Calculated properties

DFT-PBEsol run on Hg1 Pb3 S6 Sn2 [C2/m] finished: bulk modulus B = 46 GPa
rVV10 run on CdSbCl [P21/m] finished: bulk modulus B = 20 GPa
PET-OMAD-S (machine-learned potential) run on arsenopyrite iron arsenic sulfide, at p = 3 GPa finished: bulk modulus B = 162 GPa; vs expt.: FeAsS (P21/c): bulk modulus = 123 GPa (powder, synchrotron X-ray diffraction in a diamond anvil cell to 28.2 GPa)
PET-OMat-S (machine-learned potential) run on Cu2AuIn2 [P3m1] finished: bulk modulus B = 82 GPa
DFT-PBEsol run on Ga1 Tl2 Zr1 [I4/mmm] finished: bulk modulus B = 85 GPa
PET-MAD-S 1.6+D3(BJ) (machine-learned potential) run on K1 Na3 S4 Ti1 [P4̄3m] finished: bulk modulus B = 18 GPa
DFT-PBEsol run on Mg2 S1 Te4 Zn3 [R3m] finished: bulk modulus B = 46 GPa
DFT-PBEsol run on Ba1 Cu1 In1 [P6̄m2] finished: bulk modulus B = 38 GPa